First-principles data

| formula | symmetry | case | functional | theoretical energy gap [eV] | experiment |
|---|---|---|---|---|---|
| 4H-Ag | - | -2.4% [112̄0] uniaxial strain | DFT-PBEsol | 0.0 | unstrained Ag (Fm-3m): band gap = 0 eV (a metal, no gap) |
| scheelite-type SrMoO₄ | - | - | DFT-HSE06 | 5.2 | - |
| cubic Rb₂MgCdF₆ | Fm3̄m, no. 225 | +2.25% (001) biaxial strain | HLE17 | 6.6 | - |
| monoclinic MgMn₃SeTe₃ | C2, no. 5 | - | DFT-HSE06 | 2.5 | - |